Simulation summary

## LaPdGa6 (space group P4/mmm)
DFT (r2SCAN) results
volume: 19 Å³/atom

## B3 calcium telluride
r2SCAN+rVV10 results
volume: 44 Å³/atom
experiment: CaTe (Fm-3m): volume = 31.93 Å³/atom (diffraction)

## SrGa(BO3)F2 (space group P-62c)
DFT (r2SCAN) results
volume: 11 Å³/atom

## Cu6CdFe2Sn3S12 (space group I-4)
DFT (r2SCAN) results
volume: 20 Å³/atom

## Ag2MgSiTe4 (space group I-42m)
DFT (r2SCAN) results
volume: 31 Å³/atom

## ScIrSb (space group Pnma)
DFT (r2SCAN) results
volume: 19 Å³/atom

## NiSnF4 (space group C2/c)
r2SCAN+U results
volume: 13 Å³/atom

## Nb4H3Se2S6 (space group P63/mmc)
DFT-LDA results
volume: 15 Å³/atom

## Hf3Nb2Ga3 (space group P63/mcm)
DFT (r2SCAN) results
volume: 18 Å³/atom
experiment: volume = 18.30 Å³/atom (diffraction)

## ScAl3N4 (space group Pmn21)
hybrid DFT (HSE06) results
volume: 11 Å³/atom

## TmNi4Cd (space group F-43m)
DFT (r2SCAN) results
volume: 14 Å³/atom

## Na6ScTa3Si6O24 (space group P1)
DFT (r2SCAN) results
volume: 13 Å³/atom

## Ba2RhC2 (space group P-3m1)
DFT (r2SCAN) results
volume: 24 Å³/atom

## Mn3Ga2O8 (space group C2/m)
r2SCAN+U results
volume: 11 Å³/atom

## Bi4AsSe7 (space group P-3m1)
rev-vdW-DF2 results
volume: 28 Å³/atom

## CdP4 (cadmium tetraphosphide) (space group P21/c)
hybrid DFT (HSE06) results
volume: 21 Å³/atom
experiment: volume = 20.67 Å³/atom (diffraction)

## Bi10Te3 (space group R-3m)
r2SCAN+D4 results
volume: 36 Å³/atom

## KNi2Se2 (space group I4/mmm)
revTPSS results
volume: 20 Å³/atom
experiment: volume = 20.49 Å³/atom (diffraction)

## chalcopyrite copper aluminum ditelluride
DFT (r2SCAN) results
volume: 27 Å³/atom

## BaAgZn (space group P63/mmc)
DFT (r2SCAN) results
volume: 29 Å³/atom

## L21 ScNi2In
DFT (PBEsol) results
volume: 15 Å³/atom

## Sr5Ni2Bi (space group I4/mcm)
DFT (r2SCAN) results
volume: 33 Å³/atom

## La5IrS4 (space group I4/mmm)
DFT (r2SCAN) results
volume: 26 Å³/atom

## Ca2Pd4In3 (space group C2/m)
DFT (r2SCAN) results
volume: 22 Å³/atom

## Co6InGa5 (space group P-3m1)
DFT (r2SCAN) results
volume: 12 Å³/atom

## TaAu4 (space group I4/mmm)
DFT (r2SCAN) results
volume: 17 Å³/atom

## Sr2Nb5O9 (space group P4/mmm)
DFT (PBEsol) results
volume: 13 Å³/atom
experiment: volume = 12.91 Å³/atom (293 K, diffraction)

## CaLa4N4 (space group I4/m)
DFT (r2SCAN) results
volume: 20 Å³/atom

## Cu2ZnSiTe3S (space group Cm)
r2SCAN+rVV10 results
volume: 24 Å³/atom

## Ti3Pd2 (space group P4/mmm)
DFT (PBEsol) results
volume: 15 Å³/atom

## V4WCr (space group Cmmm)
DFT (r2SCAN) results
volume: 14 Å³/atom

## Cs2SrP2O7 (space group C2/c)
r2SCAN+rVV10 results
volume: 17 Å³/atom
experiment: volume = 17.33 Å³/atom (diffraction)